NiCr3P4 (Pm) by r2SCAN meta-GGA => magnetic moment 0.00 μ_B/atom
Mg2YCa2 (Cmmm) by r2SCAN meta-GGA => Y 4d orbital occupancy per atom 2.6, occupied Y 4d band centre relative to EF -1.09 eV
TiIBr (Pmn21) by r2SCAN+U+rVV10 => average atomic basin volume of titanium from Bader analysis 13.2 Å³, average atomic basin volume of iodine from Bader analysis 44.7 Å³, average atomic basin volume of bromine from Bader analysis 35.5 Å³
Sc2CoCuGa4 (Amm2) by r2SCAN meta-GGA => mean imaginary dielectric constant ε₂ due to interband transitions at wavelengths of 800 to 2500 nm 29
Sr3V2H2O5 (Immm) by HSE06 hybrid DFT => computed minimum direct energy gap 2.73 eV
Ir2FeCr (Pmmm) by r2SCAN meta-GGA => mean imaginary dielectric constant ε₂ due to interband transitions at wavelengths of 800 to 2500 nm 57
NbNi2Ir (P4/mmm) by r2SCAN meta-GGA => Vzz(Nb) 2.70 ×10²¹ V/m², ηQ(Nb) 0.00, absolute value of the nuclear quadrupole coupling constant of niobium 20.9 MHz, maximum niobium nuclear quadrupole resonance (NQR) frequency 3.48 MHz, Vzz(Ni) 2.63 ×10²¹ V/m², ηQ(Ni) 0.79
GeOF2 (P21) by r2SCAN+rVV10 shifted to the HSE06 gap => threshold energy for direct absorption of 1 per micrometer 6.54 eV, computed absorption onset relative to the band gap 0.21 eV, threshold energy for direct absorption of 10 per micrometer 7.18 eV, 589 nm absorption coefficient due to k-conserving transitions 0.00 per μm, ideal PCE at 0.5 μm absorber thickness (direct transitions only) 0.0 %
TlAcB2O6 (C2/c) by r2SCAN meta-GGA => energy above the ground-state hull 58 meV atom⁻¹, cohesive energy per atom 5.98 eV per atom, mass per unit volume 6.97 g/cm^3, formation energy E_f calculated with spin–orbit coupling (SOC) -2.466 eV per atom
In2AlCrS6 (C2/c) by r2SCAN meta-GGA => me* (DOS) 2.9 m_e, Nc at 300 K 1.2e+20 per cm³, CB1–CB2 separation within the CBM spin channel 0.12 eV, hole mass 1.3 m_e, mh* (DOS) 1.7 m_e, Nv at 300 K 5.3e+19 per cm³
YRu2RhGa4 (R-3m), 99Ru Mössbauer spectrum by r2SCAN meta-GGA => isomeric shift of ruthenium referred to Ru metal -0.49 mm/s, Ru quadrupole interaction eQV_zz 0.03 mm/s
cubic perovskite NbSrO3 (Pm-3m) by r2SCAN meta-GGA => average atomic basin volume of strontium from Bader analysis 16.6 Å³, average atomic basin volume of niobium from Bader analysis 9.7 Å³, average atomic basin volume of oxygen from Bader analysis 13.2 Å³
Mg14ZrBi (P-6m2) by r2SCAN meta-GGA => C_abs/V of a small sphere in water (400–700 nm) 10 μm²/μm³, C_abs/V of a small sphere in water (700–1350 nm) 2.8 μm²/μm³
Zn6Ni6Sc (Immm) by r2SCAN meta-GGA => electronic density of states at the Fermi level N(EF) 0.47 per eV per atom
rock-salt SnTe (Fm-3m), 119Sn Mössbauer spectrum by r2SCAN+rVV10 => Sn IS vs. CaSnO3 or SnO2 3.49 mm/s, tin quadrupole splitting Δ 0.00 mm/s
SnFe3 (Pm-3m) by r2SCAN meta-GGA => iron site moment 2.81 μ_B, tin site moment -0.12 μ_B [experiment: SnFe3 (P63/mmc): ordered moment = 2.2 μB (for Fe, saturation magnetisation)]
Al2CrV5 (I4/mmm) by r2SCAN meta-GGA => C_abs/V of a small sphere in water (400–700 nm) 9.7 μm²/μm³, C_abs/V of a small sphere in water (700–1350 nm) 2.8 μm²/μm³
Ga4BeRh5 (P4/mmm) by r2SCAN meta-GGA => ΔEf -0.73 eV per atom
BaFe(PO4)F2 (P21/c) by r2SCAN+U => elastic stiffness constant C44 38.1 GPa, elastic stiffness constant C55 48.2 GPa, elastic stiffness constant C66 45.1 GPa, elastic stiffness constant C15 -17.5 GPa, elastic stiffness constant C25 -8.9 GPa, elastic stiffness constant C35 -5.5 GPa
Zr3Mn2Pt (P4/mmm) by r2SCAN meta-GGA => average QTAIM charge of Zr 1.18 e, average QTAIM charge of Mn -0.87 e, average QTAIM charge of Pt -1.80 e
Cr2InTlO8 (C2/m) by r2SCAN meta-GGA => In 5p orbital occupancy per atom 0.6, In 5p-band center vs. VBM (occupied states) -3.91 eV, Cr 3d orbital occupancy per atom 3.9, Cr 3d-band center vs. VBM (occupied states) -3.68 eV, O 2p orbital occupancy per atom 4.7, O 2p-band center vs. VBM (occupied states) -2.17 eV
FrH4I3 (C2/m) by r2SCAN with spin–orbit coupling => r2SCAN-calculated gap including spin-orbit effects 1.73 eV
Li3Cr3GeO8 (R-3m) by r2SCAN+U => ΔEf -2.31 eV per atom
Y3HfSb4 (P2/c) by r2SCAN+rVV10 => nearest-neighbour Hf–Sb distance 2.95 Å, nearest-neighbour Y–Sb distance 3.03 Å
ScHfGe4 (Amm2) by r2SCAN meta-GGA => energy width ΔE of the hyperbolic window 0.00 eV, mean imaginary dielectric constant ε₂ due to interband transitions at wavelengths of 800 to 2500 nm 37
Sc8SiSe4S3 (R-3m) by r2SCAN meta-GGA => mean imaginary dielectric constant ε₂ due to interband transitions at wavelengths of 800 to 2500 nm 12
InLa3Se6 (Cmc21) by r2SCAN+rVV10 => me*[001] 0.51 m_e, electron effective mass me* along the b direction 1.3 m_e, me*[100] 2.8 m_e
Ga2Rh4NiMg (P4/mmm) by r2SCAN meta-GGA => nearest-neighbour Ni–Rh distance 2.56 Å, nearest-neighbour Rh–Ga distance 2.56 Å, nearest-neighbour Mg–Rh distance 2.62 Å
Ru2LaGeN (Cmcm) by r2SCAN meta-GGA => La 5d orbital occupancy per atom 1.9, occupied La 5d band centre relative to EF -2.87 eV, La 4f orbital occupancy per atom 0.2, occupied La 4f band centre relative to EF -2.14 eV, Ru 4d orbital occupancy per atom 7.1, occupied Ru 4d band centre relative to EF -2.68 eV
K2SiO2S (P-1) by r2SCAN meta-GGA => nearest-neighbour Si–O distance 1.58 Å, nearest-neighbour Si–S distance 2.08 Å, nearest-neighbour K–O distance 2.69 Å
AgPdCa2 (P4/mmm) by r2SCAN meta-GGA => imaginary part of the interband dielectric function at 3 eV 3.8, imaginary part of the interband dielectric function at 5 eV 3.6
NbK6As3O (P213) by HSE06 hybrid DFT => computed minimum direct energy gap 1.80 eV, computed fundamental gap including spin–orbit effects 1.73 eV